DFT results

1. RuCu$_{5}$Al$_{4}$ (No. 156): HSE calculated electronic band gap 0.00 eV
2. MnS$_{2}$ (No. 186), -3.6% biaxial strain in the (0001) plane: optB88-vdW calculated electronic band gap 0.00 eV; vs experiment: unstrained MnS2 (Pa-3): band gap 2.0 eV (approximate value quoted from Zhou et al.)
3. Cs$_{2}$MnF$_{5}$ (No. 123): HSE (remark: not the ground state) calculated electronic band gap 3.21 eV
4. FeCo$_{2}$Ge$_{4}$ (No. 12), +1.6% biaxial strain in the (001) plane: PBEsol+DMFT calculated electronic band gap 0.00 eV
5. C$_{3}$H$_{9}$ClSi (No. 11), +3% biaxial strain in the (100) plane: optB88-vdW calculated electronic band gap 5.71 eV
6. CoMo$_{2}$Ru$_{3}$ (No. 187): TASK calculated electronic band gap 0.00 eV
7. YS$_{2}$ (No. 12): revM11 calculated electronic band gap 7.94 eV
8. P$_{2}$S$_{3}$O$_{2}$ (No. 15): HSE06+D3(BJ) calculated electronic band gap 0.00 eV
9. K$_{2}$HfHF$_{5}$ (No. 38), at 16 GPa: HSE calculated electronic band gap 7.11 eV
10. Mg$_{2}$ZrPbO$_{6}$ (No. 146): SCAN calculated electronic band gap 2.61 eV
11. B19 TiPd, +1% uniaxial strain along [001], other dimensions held: GGA-PBEsol calculated electronic band gap 0.00 eV
12. C$_{6}$H$_{6}$N$_{2}$OS$_{2}$ (No. 4): HSE06+D3(BJ) calculated electronic band gap 2.77 eV
13. MgAgAlSe$_{3}$ (No. 8), -3% uniaxial strain along [010]: r2SCANh calculated electronic band gap 1.91 eV
14. Zn$_{2}$In$_{2}$S$_{5}$ (No. 160), -1.5% biaxial strain in the (11-20) plane: HSE06+D3 calculated electronic band gap 1.16 eV; vs experiment: unstrained Zn2In2S5 (IIIa, R3m): band gap 2.62 eV (300 K, direct, E perpendicular to c, reflection)
15. Co$_{4}$CuAl$_{5}$ (No. 166): DFT-LDA calculated electronic band gap 0.00 eV
16. N-Nb2O5 (C2/m), -1.2% biaxial strain in the (001) plane: HSE calculated electronic band gap 3.28 eV; vs experiment: unstrained Nb2O5 (amorphous): band gap 3.4 eV
17. Mo$_{2}$GaC (No. 187), +2.25% shear strain between [1-100] and [11-20]: PBEsol+DMFT calculated electronic band gap 0.00 eV; vs experiment: unstrained Mo2GaC (MAX phase, P63/mmc): band gap 0 eV (a metal, no gap)
18. GeSe$_{2}$ (No. 122), +2.4% biaxial strain in the (001) plane, other dimensions held: HSE calculated electronic band gap 2.75 eV; vs experiment: unstrained GeSe2 (amorphous): optical gap 2.18 eV (298 K, Tauc gap)
19. Na$_{2}$BaSiSe$_{4}$ (No. 121): HSE12s calculated electronic band gap 3.20 eV
20. Cu$_{3}$InSnBi (No. 146), on the lattice of Au3InSnBi: r²SCAN calculated electronic band gap 0.00 eV
21. Ti$_{5}$Cu$_{6}$Al (No. 71): HSE calculated electronic band gap 0.00 eV
22. Al$_{7}$PAs$_{2}$Sb$_{4}$ (No. 160), on the lattice of Ga7PAs2Sb4: GW (G0W0 from r2SCAN) calculated electronic band gap 1.38 eV
23. LiBi (No. 194): r²SCAN calculated electronic band gap 0.00 eV; vs experiment: LiBi (α, L1_0, P4/mmm): band gap 0 eV (a metal, no gap)
24. HfZr$_{3}$Se$_{12}$ (No. 8), +1.5% uniaxial strain along [010]: HSE06+D3 calculated electronic band gap 1.28 eV
25. WBi$_{2}$ (No. 140): rev-vdW-DF2 calculated electronic band gap 0.00 eV
26. TlCu$_{2}$InCl$_{6}$ (No. 148), -1.5% uniaxial strain along [11-20]: GW (G0W0 from r2SCAN) calculated electronic band gap 2.74 eV
27. CaYZn2Ga2 (P-3m1), -1% biaxial strain in the (0001) plane: r²SCAN calculated electronic band gap 0.00 eV
28. Mg$_{6}$Si$_{2}$NF (No. 225), +0.8% biaxial strain in the (111) plane: BLYP calculated electronic band gap 0.00 eV
29. Ir$_{2}$Pd$_{2}$CoNi$_{3}$Si$_{4}$ (No. 42), +1.5% shear strain between [010] and [100]: HSE calculated electronic band gap 0.00 eV
30. HgTe (No. 154), -2.4% uniaxial strain along [0001]: HSE calculated electronic band gap 1.31 eV; vs experiment: unstrained HgTe (phase not stated): band gap 0.0 eV (zero-gap material)
31. Bi6O8Se (R-3): HSE calculated electronic band gap 2.80 eV
32. Mg$_{3}$Sn$_{4}$GeO$_{8}$ (No. 6), at 6 GPa: r2SCAN0 calculated electronic band gap 1.71 eV